Simulation summary

Crystal; Symmetry; System; experimental value; Method; Remark; Result
SrCd2As2; P-3m1; +1.2% biaxial strain in the (0001) plane; -; PBEsol; -; lattice strain perpendicular to the (0001) planes -0.839 %
CsRbHfI6; F-43m, no. 216; -; -; PET-OMat-S (machine-learned potential); -; mean atomic volume 47.1 A^3/atom
Zn2MnFe3O8; C2/m, no. 12; -; -; PBE+U; -; magnetization M 0.07 Bohr magnetons per atom
Cd2BiCl; R3m, no. 160; -; -; RPBE; -; density of states N(E) averaged over approximately EF ± 0.2 eV 0.207 states/eV per atom
Ag3Cu3Al2; R-3m; -; -; SevenNet-l3i5 (machine-learned potential); -; frequency of the lowest Γ-point optical mode (negative values denote imaginary frequencies) 48.45 cm^-1
ordered Ge0.25Si0.75O2; C2, no. 5; +1% biaxial strain in the (001) plane; -; PBE+D3(BJ); -; CBM effective mass 0.61 m₀
Se; Pbam; at 1 GPa; -; PBE; -; "density of states N(E) averaged over approximately EF ± 0.2 eV 0.488 states/eV per atom; average Fermi velocity 9.163 10⁵ m/s"
Fe2Se3O9; P63/m, no. 176; +3% uniaxial strain along [0001]; -; HSEsol; not the ground state; magnetization M 0.71 Bohr magnetons per atom
Pt3Cu3Al2; R-3m; -; -; PBEsol; -; mean atomic volume 13.4 A^3/atom
TaW2ReS8; P2/m, no. 10; -; -; optB88-vdW; -; density of states N(E) averaged over approximately EF ± 0.4 eV 0.536 states/eV per atom
Co2Cu3; R-3m, no. 166; -; -; MACE-MPA-0 (machine-learned potential); -; frequency of the lowest Γ-point optical mode (negative values denote imaginary frequencies) 71.50 cm^-1
D023 ZrAl3; I4/mmm; at 7.5 GPa; -; WC; -; density of states N(E) averaged over approximately EF ± 0.2 eV 0.261 states/eV per atom
SnSi2Ge3; C222, no. 21; -; -; PBEsol; -; theoretical E_gap 0.23 eV
TiTaWCo9; P3m1, no. 156; +2.4% uniaxial strain along [0001]; -; PET-OMat-S (machine-learned potential); -; mean atomic volume 11.9 A^3/atom
Cu4GaTaO8; I-4m2, no. 119; -; -; PET-OMat-S (machine-learned potential); without LO-TO splitting; highest phonon wavenumber at q = 0 (without LO–TO splitting) 832 cm^-1
LaNiAl; P-62m, no. 189; -; -; PBE; -; heat of formation -0.52 eV atom⁻¹
HfSiC2; P3m1, no. 156; -1.5% biaxial strain in the (11-20) plane, other dimensions held; -; optB88-vdW; -; CBM effective mass 0.54 m₀
Cd3Zn3S5Se; P3m1, no. 156; -; -; MACE-MPA-0 (machine-learned potential); -; "second-order elastic constant C44 15.55 GPa; Poisson's ratio (Hill) 0.340; polycrystalline longitudinal sound velocity 4.266 km/s; shear sound speed (polycrystalline) 2.099 km/s; Debye characteristic temperature from elastic data 244.0 K"
BaAl2HfO6; Imm2, no. 44; on the lattice of SrAl2HfO6; -; HSE06@PBE; -; theoretical lowest direct bandgap 5.688 eV
Cs4PtPdF12; R-3m; -; -; PET-MAD-S 1.6 (machine-learned potential); -; bulk modulus K 18 GPa
MnCrNiO4; Cmcm, no. 63; -; -; r2SCAN; -; magnetization M 1.28 Bohr magnetons per atom
Al6As5Sb; Cm, no. 8; -; -; PET-OMat-S (machine-learned potential); without LO-TO splitting; highest phonon wavenumber at q = 0 (without LO–TO splitting) 367 cm^-1
Ge2Sb2Te5; Cm; -2.4% uniaxial strain along [010]; -; PBEsol; -; "longest Ge–neighbour distance in the first coordination sphere 3.184 Å; mean lateral strain ε_lat 0.169 %"
PtIn2; Fm-3m, no. 225; at 3 GPa; -; PBEsol; -; frequency of the lowest Γ-point optical mode (negative values denote imaginary frequencies) 146.7 cm^-1
Nb2WCrN4; Amm2, no. 38; -2% biaxial strain in the (001) plane; -; PBEsol; -; magnetization M 0.15 Bohr magnetons per atom
Rh3PtNi2Al6; P4mm, no. 99; -; -; PET-OMat-S (machine-learned potential); -; "VRH shear modulus G 69.86 GPa; Young's modulus E in the Hill approximation 185.2 GPa; second-order elastic constant C11 244.3 GPa; second-order elastic constant C12 128.8 GPa; second-order elastic constant C13 157.3 GPa; second-order elastic constant C33 214.1 GPa"
CuSiO3; Pmn21, no. 31; -; CuSiO3 (R-3): volume 15.50 Å³/atom (diffraction); PBE+D3(BJ); -; mean atomic volume 12.2 A^3/atom
HoCo6Ge6; P6/mmm; -; -; PBE; -; heat of formation -0.34 eV atom⁻¹
MnFePtNi; P4mm; -2.4% biaxial strain in the (110) plane, other dimensions held; -; revTPSS; -; "density of states N(E) averaged over approximately EF ± 0.2 eV 0.648 states/eV per atom; average Fermi velocity 3.988 10⁵ m/s; degree of spin polarisation around EF -38.69 %; maximum atom-resolved spin moment 3.449 μ_B"
Ru2P; Pnma, no. 62; -; -; r2SCAN; -; density of states N(E) averaged over approximately EF ± 0.4 eV 0.838 states/eV per atom
GeSn3O8; P-4m2; -; -; PBEsol; -; CBM effective mass 0.22 m₀
6H-CdI2; P-3m1; -; CdI2 (P63mc): smallest direct gap 3.8 eV (at an unstated temperature, by optical reflectivity, on a single crystal); HSE06@PBE; -; theoretical lowest direct bandgap 3.136 eV